Simulation summary

HgPbSe2 (P-4m2)
functional: HSE06 hybrid DFT
ρ_calc: 6.789 g/cc
⟨d_NN⟩: 2.765 Å
cell length a: 4.570 Å
length of lattice vector c: 6.626 Å
⟨d_NN⟩ (Se site, 4-fold coordination): 2.828 Å

ordered Hg0.2Mg0.8S (I-4, tetragonal)
functional: GGA-PBEsol
formation energy per atom: -1.16 eV per atom

PbGeP2 (I-42d)
functional: HSE06 hybrid DFT
calculated minimum direct band gap: 0.516 eV

ordered Ba0.25Ca0.75O (Cmmm, orthorhombic)
functional: HSE06 hybrid DFT
cell volume per atom: 15.7 Å³/atom

ordered Ba0.5Sr0.5Ga3Al0.5In0.5 (Imm2, orthorhombic), +2% (010) biaxial strain
functional: PET-MAD-S 1.6 (machine-learned potential)
cell volume per atom: 23.5 Å³/atom

PtAgCuAl (Pmmm)
functional: GGA-PBEsol
remark: without LO-TO splitting
top zone-centre optical mode: 256 cm⁻¹

delta-Ni2Al3
functional: GGA-PBEsol
DOS near E_F (about ±0.2 eV): 0.260 states/eV per atom
isotropic shear modulus μ (Hill approximation): 92.82 GPa
Hill-averaged Young's modulus: 228.9 GPa
elastic tensor component C11: 257.6 GPa
elastic tensor component C12: 88.85 GPa
elastic tensor component C13: 72.95 GPa
expt.: Young's modulus = 229 GPa (nanoindentation)

TaPtSSe3 (P3m1)
functional: rVV10
formation energy per atom: -0.59 eV per atom

RuGe2 (I4/mcm)
functional: r2SCAN meta-GGA
formation energy per atom: -0.08 eV per atom

MgSiSe3 (C2/c)
functional: SevenNet-l3i5 (machine-learned potential)
K_0: 35 GPa

Pb2MgSn2S5 (R-3m)
functional: GGA-PBEsol
DOS near E_F (about ±0.2 eV): 0.028 states/eV per atom

BiSeI (P21/m)
functional: r²SCAN+rVV10
effective mass of electrons: 0.25 m0

CoPtCu6 (P-6m2)
functional: r2SCAN meta-GGA
DOS near E_F (about ±0.2 eV): 0.500 states/eV per atom
electron spin polarization in an energy window around E_F: -37.69 %
isotropic shear modulus μ (Hill approximation): 51.35 GPa
Hill-averaged Young's modulus: 140.2 GPa
elastic tensor component C11: 255.6 GPa
elastic tensor component C12: 166.1 GPa

Ta6V2Pt (Immm, orthorhombic)
functional: HSE06 hybrid DFT
formation energy per atom: -0.24 eV per atom

SnI3 (R-3, rhombohedral)
functional: r²SCAN+D3(BJ)
cell volume per atom: 48.2 Å³/atom

Pd5Sn (Pmmn, orthorhombic)
functional: PET-OMAD-S (machine-learned potential)
remark: without LO-TO splitting
top zone-centre optical mode: 210 cm⁻¹